First-principles data

When a neutral Pt interstitial in Sr2HfPtO6 (C2/m, no. 12) (supercell of 30 atoms) is calculated with r2SCAN+D3(BJ), the computed widest DOS gap near the Fermi level EF is 1.159 eV and the computed gap between the highest occupied and lowest unoccupied levels is 1.159 eV. Experimentally, Sr2SnO4 (Cmce) has an optical gap of 4.6 eV (roughly, at an unstated temperature, by optical absorption). We ran DD-RSH-CAM on Sr2SnO4 (P42/ncm) and found that its computed widest DOS gap near the Fermi level EF is 6.246 eV and its computed gap between the highest occupied and lowest unoccupied levels is 6.246 eV. We ran LDA on In3Al5PAs7 (Cm, no. 8) and found that its computed widest DOS gap near the Fermi level EF is 0.473 eV and its computed gap between the highest occupied and lowest unoccupied levels is 0.473 eV. We ran HSE06 on a Zn dopant on a Li site in LiLuC2O6 (R-3, no. 148) (1-in-4 replacement) (remark: doubtful: the moment doesn't fit the electron count, so bands are partly filled on this k-mesh) and found that its computed widest DOS gap near the Fermi level EF is 6.073 eV, its computed gap between the highest occupied and lowest unoccupied levels is 0.000 eV, its total spin magnetic moment of the cell is 0.750 μB and its largest on-site spin moment is 0.035 μB. We ran r2SCAN on Ga8N7P (Cm, no. 8) and found that its computed widest DOS gap near the Fermi level EF is 1.149 eV and its computed gap between the highest occupied and lowest unoccupied levels is 1.149 eV. When a neutral Xe interstitial in RbKTeF6 (P3) (27-atom cell) is calculated with DD-r2SCANH, the computed widest DOS gap near the Fermi level EF is 8.617 eV and the computed gap between the highest occupied and lowest unoccupied levels is 8.617 eV. As measured, undoped AgAlO2 (orthorhombic β, Pna21) has a band gap of 2.95 eV. We ran LC-ωPBE on a Co dopant on an Ag site in 2H-silver aluminate (1-in-8 replacement) and found that its computed widest DOS gap near the Fermi level EF is 7.094 eV, its computed gap between the highest occupied and lowest unoccupied levels is 7.094 eV, its total spin magnetic moment of the cell is 2 μB and its largest on-site spin moment is 2.006 μB. We ran HSE06 on a Ti dopant on a Hf site (site 2 of 2) in Sr3CaHf4O12 (Pm, no. 6) (1-in-8 replacement) and found that its computed widest DOS gap near the Fermi level EF is 4.880 eV and its computed gap between the highest occupied and lowest unoccupied levels is 4.880 eV. When ordered Sn0.1875Si0.3125Ge0.5 (I-4, no. 82) is calculated with r2SCAN+SOC, the computed widest DOS gap near the Fermi level EF is 0.555 eV and the computed gap between the highest occupied and lowest unoccupied levels is 0.555 eV. We ran HISS on Fr2PdBr6 (Fm-3m, no. 225) and found that its computed widest DOS gap near the Fermi level EF is 2.159 eV and its computed gap between the highest occupied and lowest unoccupied levels is 2.159 eV. We ran GW (G₀W₀@HSE06) on a Ge dopant on a C site in monoclinic barium carbonate (1-in-8 replacement) and found that its computed widest DOS gap near the Fermi level EF is 6.234 eV and its computed gap between the highest occupied and lowest unoccupied levels is 6.234 eV. When a S dopant on a Se site in magnesium indium selenide (I-42m, no. 121) (dopant: S, 3.12%) is calculated with r2SCAN, the computed widest DOS gap near the Fermi level EF is 1.557 eV and the computed gap between the highest occupied and lowest unoccupied levels is 1.557 eV. When CoC6N6H3 (P-31m) is calculated with LDA, the computed widest DOS gap near the Fermi level EF is 4.202 eV and the computed gap between the highest occupied and lowest unoccupied levels is 4.202 eV. We ran HSE06 on ZnPo (F-43m) and found that its computed widest DOS gap near the Fermi level EF is 0.473 eV and its computed gap between the highest occupied and lowest unoccupied levels is 0.473 eV. We ran SCAN0 on Ca3NSb (P63/mmc, no. 194) and found that its computed widest DOS gap near the Fermi level EF is 2.048 eV and its computed gap between the highest occupied and lowest unoccupied levels is 2.048 eV. We ran HSE06 on YSc6InN8 (C2/m, no. 12) and found that its computed widest DOS gap near the Fermi level EF is 1.425 eV and its computed gap between the highest occupied and lowest unoccupied levels is 1.425 eV. We ran DD-r2SCANH on Hf2FePtSb2 (I-42d, no. 122) and found that its computed widest DOS gap near the Fermi level EF is 1.576 eV and its computed gap between the highest occupied and lowest unoccupied levels is 1.576 eV. Measurements on undoped Sr2InSbO6 (P21/c) find a band gap of 4.2 eV (powder, diffuse reflectance). We ran r2SCAN on a neutral missing O atom (4-fold site) in Sr2InSbO6 (C2/m, no. 12) (supercell of 30 atoms) and found that its computed widest DOS gap near the Fermi level EF is 1.850 eV and its computed gap between the highest occupied and lowest unoccupied levels is 1.850 eV. We ran HSE06 on CdZn3S2Te2 (Pm, no. 6) and found that its computed widest DOS gap near the Fermi level EF is 1.361 eV and its computed gap between the highest occupied and lowest unoccupied levels is 1.361 eV. In experiments on Al0.25Ga0.25In0.5P (alloy, F-43m), the band gap is 2.25 eV (disordered alloy, at direct-indirect crossover composition). We ran revM06 on In2GaAlP4 (Pc, no. 7) and found that its computed widest DOS gap near the Fermi level EF is 3.443 eV and its computed gap between the highest occupied and lowest unoccupied levels is 3.443 eV. We ran DD-r2SCANH on a neutral Zn antisite on the Mg site (site 3 of 3) in Mg3Cd2Zn3O8 (P3m1, no. 156) (supercell of 48 atoms) and found that its computed widest DOS gap near the Fermi level EF is 3.123 eV and its computed gap between the highest occupied and lowest unoccupied levels is 3.123 eV. In experiments on BaTiO3 (P4mm), the band gap is 3.1 eV (undoped, approximate). When a Ca dopant on a Ba site in orthorhombic BTO (1-in-8 replacement) is calculated with revPBE0, the computed widest DOS gap near the Fermi level EF is 4.519 eV and the computed gap between the highest occupied and lowest unoccupied levels is 4.519 eV. When RbScGeBr6 (P312, no. 149) is calculated with HSE06, the computed widest DOS gap near the Fermi level EF is 3.872 eV and the computed gap between the highest occupied and lowest unoccupied levels is 3.872 eV. As measured, undoped GeS2 (amorphous) has an optical gap of 3.15 eV. We ran LDA on a Fe dopant on a Ge site in germanium disulfide (I-42d, no. 122) (1-in-16 replacement) (remark: doubtful) and found that its computed widest DOS gap near the Fermi level EF is 0.780 eV.